With PET-OMAD-S (machine-learned potential), we obtain for WMo2Si6 (C222, #21) (-3% uniaxial strain along [010]) a volume of 13.0 Å³ per atom. Calculations on ZrN (P6_3/mmc, #194) (-0.8% biaxial strain in the (0001) plane) with WC yield a density of states within about 0.2 eV of the Fermi level of 0.271 states/eV per atom. With PBE, we obtain for PtCuAl (F-43m) a density of states within about 0.2 eV of the Fermi level of 0.366 states/eV per atom, a mean Fermi velocity of 8.453 10⁵ m/s, a shear modulus (Hill average) of 6.65 GPa, a Young's modulus (Hill average) of 19.61 GPa, an elastic constant C11 of 136.5 GPa and an elastic constant C12 of 123.2 GPa. Calculations on Cs2Pt3S2Se2 (Fmm2, #42) (+3% uniaxial strain along [100], other dimensions held) with LDA (remark: doubtful) yield an electron effective mass of 0.95 electron masses. In experiments on AuZn (Pm-3m), the formation enthalpy is -46.1 kJ/mol (298 K). With PBE, we obtain for CsCl-type AuZn a formation energy of -0.26 eV per atom. With PBEsol, we obtain for HfZrTi2O8 (Pm) (+3% shear strain between [001] and [010]) a mean distance to the nearest neighbour of 1.883 Å, a shortest distance from Ti to its first shell of neighbours of 1.788 Å and a longest distance from Ti to its first shell of neighbours of 2.001 Å. With PBE, we obtain for BiRuAl2O6 (R3) a volume of 10.8 Å³ per atom. With PBEsol, we obtain for W6IrPt (P4/mmm, #123) a density of states within about 0.2 eV of the Fermi level of 0.841 states/eV per atom. With PET-OMAD-S (machine-learned potential), we obtain for W3Al (Immm) (+1.2% uniaxial strain along [001]) an energy relative to the unstrained cell of 1.520 meV/atom and a uniaxial stress, positive in tension of 2.669 GPa. With PBE, we obtain for TiCrB (P-62m, #189) a density of states within about 0.2 eV of the Fermi level of 0.781 states/eV per atom, a spin polarisation near the Fermi level of 47.71 % and a largest spin moment on one atom of 0.830 μB. Calculations on ordered HgS0.5Se0.5 (Cm, #8) with PBEsol yield a volume of 27.3 Å³ per atom. In the lab, YNbO4 (C2/c) shows a band gap of 4.1 eV (powder, absorption edge and luminescence excitation). Calculations on YNbO4 (P-4m2, #115) with PBE yield a calculated smallest direct gap of 1.999 eV.